Calculated properties

1. Zr2N2Se in P63/mmc: HSE06 lattice constant a 3.638 Å, lattice constant c 13.20 Å, density 6.353 g/cm³, mean distance to the nearest neighbour 2.295 Å, shortest distance between two atoms 2.143 Å [experimental value: a = 3.64, c = 13.164 Å]
2. Ga3NAs2 in C2221, point defect Pb(Ga) (next to 2 N), 1/12 substitution: r2SCAN lattice constant a 5.363 Å, lattice constant b 15.76 Å, lattice constant c 5.381 Å, mean distance from the doped site to its 2 nearest neighbours 2.401 Å, change in volume per atom 4.378 %
3. Sr2Cu in I4/mcm, (101) surface, 5.1 Å film: HSE06 (remark: doubtful: it includes the strain energy of another functional's geometry) surface energy 0.38 J/m²
4. Co11Pb4Si in Pm-3m: PBEsol (remark: doubtful: the cell and its end members may not have kept one structure) energy of mixing from Co11Si5 and Co11Pb5 in the Pm-3m structure 47.75 meV/atom
5. Sn3Ge5Si6 in P1: r2SCAN lattice constant a 4.057 Å, lattice constant b 7.038 Å, lattice constant c 12.22 Å
6. Hf3Ge2 in P4/mbm, point defect Co(Hf) (6-fold site), with 8.33% cobalt: WC density of states within about 0.4 eV of the Fermi level 0.650 states/eV per atom
7. Co5Pt3Pd2 in P4/mmm, point defect Au(Co) (next to 4 Co, 4 Pd and 4 Pt), with 20% gold: HSEsol density of states within about 0.4 eV of the Fermi level 0.394 states/eV per atom, spin polarisation near the Fermi level -43.06 %, net spin moment of the cell 10.38 μB, largest spin moment on one atom 2.442 μB
8. LaYO3 in P6/mmm, S substituting for O, 1 in 18: LDA calculated widest gap near the Fermi level 1.522 eV, calculated gap between filled and empty levels 1.522 eV
9. SrCa3Zn2 in P4mm: PBEsol formation energy -0.14 eV per atom
10. NiAs-type AlP in P63/mmc, point defect V(Al)×, 72-atom supercell, P-rich conditions: WC (remark: doubtful: it includes the strain energy of another functional's geometry) formation energy 1.80 eV
11. Ta4NbMo5 in P4/mmm: PBEsol bulk modulus 244 GPa
12. LaRh2NiB in P2/m, point defect Co(Ni), 1/6 substitution: PBEsol density of states within about 0.4 eV of the Fermi level 0.240 states/eV per atom
13. Sc10Ge3Te3 in P-62m, point defect Bi(Sc) (next to 3 Ge, 10 Sc and 2 Te), 1/20 substitution: r2SCAN density of states within about 0.4 eV of the Fermi level 0.755 states/eV per atom
14. Y3Zn in Cmmm: PET-MAD-S 1.6 (machine-learned potential) bulk modulus 46 GPa
15. SrZnGe in P-6m2: r2SCAN density of states within about 0.4 eV of the Fermi level 0.301 states/eV per atom, shear modulus (Hill average) 37.67 GPa, Young's modulus (Hill average) 90.81 GPa, elastic constant C11 125.6 GPa, elastic constant C12 34.71 GPa, elastic constant C13 15.30 GPa
16. (11-20)-oriented CoPd3 surface in R-3m, 8.1 Å thick: PBEsol mean distance to the nearest neighbour 2.517 Å, distance between the film's outermost nuclei 6.714 Å, shortest distance between two atoms 2.339 Å